{"compound": "Ti₃Zr₃Ge₂P", "space_group": "P-62m", "method": "PET-OMAD-S (machine-learned potential)", "compression modulus [GPa]": 125}
{"compound": "double perovskite TaAlCa₂O₆", "method": "SevenNet-l3i5 (machine-learned potential)", "remark": "without LO-TO splitting", "highest optical phonon frequency at Γ [cm⁻¹]": 818}
{"compound": "full-Heusler Co₂FeGe", "method": "DFT (PBEsol)", "lattice parameter a [angstrom]": 5.651, "experiment": "a = 5.743 Å (powder X-ray diffraction)"}
{"compound": "HMnNiO₃", "space_group": "Cmc2₁", "system": "substitutional Ag on the Mn site, site fraction 1/4", "method": "r²SCAN+rVV10", "energy of substitution [eV]": 5.2}
{"compound": "Mn₂NbHf(110)", "space_group": "Fm-3m", "system": "film thickness 4.3 Å", "method": "HISS", "total magnetic moment per atom [μB/atom]": 0.9}
{"compound": "MgBa₂SbO₆", "space_group": "Fm-3m", "system": "neutral O interstitial, 30-atom host supercell, chemical potentials taken from the elemental phases", "method": "HSE06 hybrid DFT", "remark": "doubtful: it includes the strain energy of another functional's geometry", "formation energy E_f [eV]": 1.1}
{"compound": "NbHf₃Sc₂N₆", "space_group": "C2/m", "system": "substitutional C on the N site (site 1 of 2), site fraction 1/18", "method": "r2SCAN meta-GGA", "DOS near EF (about ±0.4 eV) [states/eV per atom]": 0.250}
{"compound": "Sc5SnTe5", "space_group": "C2/m", "system": "(010) surface, 8.7 Å film", "method": "WC", "remark": "doubtful: it includes the strain energy of another functional's geometry", "specific surface energy [J m-2]": 0.5}